DFT results

Q: What does r2SCAN give for In2GaP3 [P3m1] (biaxial ε∥ = -1.5%, (0001) plane)?
A: The (0001) out-of-plane strain is 0.806 %.

Task: estimate the HSEsol result for PtTe5 [P2/m].
Answer: bulk modulus 44 GPa

Task: estimate the PBEsol result for CaPt3Cu2 [P6/mmm].
Answer: shear modulus (VRH average) 71.43 GPa, modulus of elasticity (Hill average) 186.8 GPa, single-crystal elastic constant C11 263.3 GPa, single-crystal elastic constant C12 113.3 GPa, single-crystal elastic constant C13 105.8 GPa and single-crystal elastic constant C33 277.4 GPa

Q: What does PET-OMat-S (machine-learned potential) give for Sn3Pb3S2Se4 [C2] ((010) in-plane biaxial strain of +1%, no out-of-plane cell relaxation) (remark: without LO-TO splitting)?
A: The ω_max(Γ) is 176 cm^-1.

Q: What does rev-vdW-DF2 give for Mg3Hf4Zr2 [P-1] (remark: doubtful: the cell isn't fully relaxed)?
A: The calculated band gap Eg is 0.00 eV.

Task: estimate the r2SCAN result for SrGdO4 [Cm] (at the lattice parameters of SrLaO4) (remark: doubtful: the cells may be in different spin or electronic states, so their differences needn't come from the stated change).
Answer: lowest optical phonon frequency at Γ (imaginary shown as negative) 95.87 cm^-1

Task: estimate the LDA result for HfVO4 [I4_1md] (remark: doubtful: it includes the strain energy of another functional's geometry).
Answer: ΔE_mix vs. P42/mnm VO2 and P42/mnm HfO2 73.18 meV/atom

Task: estimate the HSE06 result for CsZnTlF4 [I4mm].
Answer: lowest optical phonon frequency at Γ (imaginary shown as negative) 28.25 cm^-1

Task: estimate the HSE06 result for Ge5S2Se3 [I4/mmm] (remark: doubtful: the gap is so narrow that the bands may be inverted).
Answer: orientationally averaged effective hole mass (harmonic average) 0.052 m_e

Task: estimate the HSE06 result for La2Au3Si [Pmm2].
Answer: enthalpy of formation -0.85 eV per atom

Q: What does GFN1-xTB (tight binding) give for Al4BAs5 [R3m]?
A: The bulk modulus is 79 GPa.

Q: What does PBEsol give for CdIn4P4Se [R3m] (sheared by +3.6% between the [1-100] and [11-20] axes) (remark: without LO-TO splitting)?
A: The ω_max(Γ) is 323 cm^-1.

Q: What does mTASK give for 4H-SiC?
A: The calculated band gap Eg is 3.04 eV.
As measured, it has a band gap of 3.26 eV (4H, 300 K).

Task: estimate the PET-OMAD-S (machine-learned potential) result for AgInSnTe3Se [P1].
Answer: average volume per atom 31.6 Å³ per atom

Task: estimate the MS-B86bl result for Ba2In2O5 [Ima2].
Answer: calculated band gap Eg 1.12 eV
Experiment gives Ba2In2O5 (Ima2) an optical gap of 2.94 eV (at an unstated temperature, by diffuse reflectance spectroscopy, on a polycrystal).

Q: What does r2SCAN+rVV10 give for 1T-HfS2?
A: The calculated band gap Eg is 1.33 eV.
Experiment gives it a band gap of 1.9 eV.